Simulation summary

crystal	space group	functional	result	measured
ScNi₂GeO₆	P1	r2SCAN+U	magnitude of the Ge quadrupole coupling constant 20.7 MHz; highest zero-field quadrupole resonance frequency of the Ge nuclei 3.41 MHz	-
ScAgCs₂Br₆	Fm3̄m	r2SCAN+rVV10	minimum scandium–bromine bond distance d_min 2.64 Å; minimum silver–bromine bond distance d_min 2.81 Å; minimum cesium–bromine bond distance d_min 3.86 Å	-
FeCo₂NaF₈	Cmmm	r2SCAN+U	magnetic moment per atom 0.00 μB/atom	-
Ba2GaAsN	P21/m	r2SCAN+rVV10	interband ε2 at 0.5 eV 5.9; interband ε2 at 0.75 eV 2.9; interband ε2 at 1 eV 6.2; interband ε2 at 1.25 eV 5.3; interband ε2 at 1.5 eV 5.9; interband ε2 at 2 eV 4.8	-
CsPCl₄	C2/m	hybrid DFT (HSE06)	computed Eg (direct) 4.61 eV; computed band gap including spin-orbit coupling 4.45 eV	-
Ga₃Rh₂RuMg₃	P6̄2m	DFT (r2SCAN)	average Bader charge of Mg 1.59 e; average Bader charge of Ru -1.20 e; average Bader charge of Rh -1.70 e; average Bader charge of Ga -0.06 e	-
LaCoN3	C2/m	DFT (r2SCAN)	n-type DOS effective mass 5.1 m_e; effective density of states in the conduction band at 300 K 2.9e+20 cm^-3; CB1–CB2 separation 0.07 eV; hole eff. mass 3.1 m_e; valence band DOS mass 9.6 m_e; effective valence band density of states (300 K) 7.5e+20 cm^-3	-
CeRu2Si2	I4/mmm	DFT (r2SCAN)	average volume per atom 17.1 Å³/atom	volume = 17.15 Å³/atom (diffraction)
Rh₃Co	Pm3̄m	DFT (r2SCAN)	formation energy from the elements 0.02 eV/atom	-
NaVO₂(IO₃)₂·H₂O	P2₁	r2SCAN+rVV10	modulus of rigidity (G) 19.4 GPa; Young's modulus of elasticity 48.8 GPa; negative ratio of transverse to axial strain 0.26; volumetric mass density 4.11 g cm⁻³; K 32.3 GPa; elastic anisotropy index Aᵁ 2.5	-
C18H30O24Zn3	C2	r2SCAN+rVV10	average Bader charge of Zn 1.45 e; average Bader charge of H 0.53 e; average Bader charge of C 0.56 e; average Bader charge of O -1.26 e	-
Pa₂Pb₂S₇	Imm2	r2SCAN shifted to the HSE06 gap	long-wavelength refractive index 3.31; ε_inf 11.0; refractive index n (λ = 589 nm) 4.16; zero-frequency electronic birefringence Δn(0) 0.129; optical anisotropy Δn (589 nm) 0.357; direct absorption edge (α = 1 μm⁻¹) 1.57 eV	-
IrK₃Rb₂O₆	C2/m	DFT (r2SCAN)	n-type DOS effective mass 15 m_e; effective density of states in the conduction band at 300 K 1.4e+21 cm^-3; spacing of the two lowest conduction bands in the spin channel of the CBM 0.34 eV; hole eff. mass 22 m_e; valence band DOS mass 19 m_e; effective valence band density of states (300 K) 2.1e+21 cm^-3	-
Ni₂Eu	Fd3̄m	DFT (r2SCAN)	μ0M 1.67 T; spin polarization P at the Fermi energy 45 %	-
BeBa₂N₂	I4/mmm	DFT (r2SCAN)	convex hull distance ΔE_hull 30 meV/atom; cohesive energy of the solid 4.35 eV/atom; volumetric mass density 5.06 g cm⁻³	-
UCu₂Li₂S₄	C2/m	hybrid DFT (HSE06)	computed Eg (direct) 1.82 eV	-
ScCu₃Te₃	R3̄	DFT (r2SCAN)	per-atom electron population of the occupied Sc(3d) states 1.8; occupied Sc 3d band centre relative to the VBM -2.85 eV; per-atom electron population of the occupied Cu(3d) states 9.8; occupied Cu 3d band centre relative to the VBM -2.83 eV; per-atom electron population of the occupied Te(5s) states 1.8; occupied Te 5s band centre relative to the VBM -12.15 eV	-
MoPt2-type Pt₂V	-	DFT (r2SCAN)	interband ε2 at 0.5 eV 61; interband ε2 at 0.75 eV 37; interband ε2 at 1 eV 35; interband ε2 at 1.25 eV 38; interband ε2 at 1.5 eV 43; interband ε2 at 2 eV 40	-
Pd₂Tl₂O₇	Fd3̄m	DFT (r2SCAN)	formation energy from the elements -0.72 eV/atom	-
Pd₆WV	P6̄m2	DFT (r2SCAN)	DOS(EF) (with SOC) 0.52 per eV per atom	-
Co₂Tb₃Ge₃	Cmcm	DFT (r2SCAN)	D(EF) 0.32 per eV per atom	-
Al₈Cu₄Np	I4/mmm	DFT (r2SCAN)	mean atoms-in-molecules (AIM) basin volume for Np 21.8 Å³; mean atoms-in-molecules (AIM) basin volume for Cu 17.8 Å³; mean atoms-in-molecules (AIM) basin volume for Al 12.8 Å³	-
IrLaF₆	Fm3̄m	DFT (r2SCAN)	slope of Eg versus pressure 39.2 meV/GPa; computed band gap volume deformation potential -3.32 eV; computed direct-gap volume deformation potential aV -3.36 eV; K 84.7 GPa	-
Sb₄O₂S₃	P1̄	r2SCAN+rVV10	per-atom electron population of the occupied S(3p) states 4.6; occupied S 3p band centre relative to the VBM -3.06 eV	-